When ilmenite-type MnGeO3 (space group R-3) (-2.4% uniaxial strain along [0001]) is calculated with revTPSS, the maximum local spin moment is 0.979 Bohr magnetons. Experimentally, unstrained MnGeO3 (R-3) has an ordered moment of 4.6 μB (for Mn, 4.2 K, time-of-flight neutron powder diffraction).
When body-centered cubic wolfram is calculated with DFT (LDA), the electronic DOS in a window of about ±0.2 eV centered on the Fermi energy is 0.480 states/eV per atom, the mean Fermi speed is 8.281 10⁵ m/s, the Voigt–Reuss–Hill shear modulus is 161.6 GPa, the VRH-averaged elastic modulus E is 418.9 GPa, the elastic tensor component C11 is 579.1 GPa and the elastic tensor component C12 is 225.0 GPa. When it is measured, the shear modulus is 157 GPa (polycrystal, 298 K, typical value, isotropic), the Young's modulus is 400 GPa (bcc), the C11 is 501 GPa (bcc, single crystal, 298 K) and the C12 is 206 GPa (single crystal).
When Zintl phase sodium thallide (+3% (110) biaxial strain) is calculated with PET-MAD-S 1.6 (machine-learned potential), the energy relative to the unstrained structure is 5.495 meV/atom and the ⟨σ∥⟩ (tension positive) is 1.032 GPa.
We ran DFT (PBE) on a sheet of NbSe2 (+1% biaxial strain in its plane) and found that its work function Φ is 5.57 eV.
When a 2D slab of MoS3 (molybdenum trisulphide) is calculated with HSE06@PBE, the conduction band minimum below the vacuum level is 4.90 eV.
When tetragonal Mn3Co3GaPb (space group No. 99) is calculated with SevenNet-l3i5 (machine-learned potential), the lowest zone-centre optic mode frequency (negative when imaginary) is 92.13 cm-1.
We ran EAM (force field) on cubic MoAg6 (space group No. 225) (-1% uniaxial deformation along [111]) and found that its energy relative to the unstrained structure is 0.748 meV/atom and its tension-positive uniaxial stress is -1.265 GPa.
We ran DFT (PBEsol) on hexagonal Ti12In2GaSn (space group No. 187) and found that its volume per atom is 17.0 Å³/atom.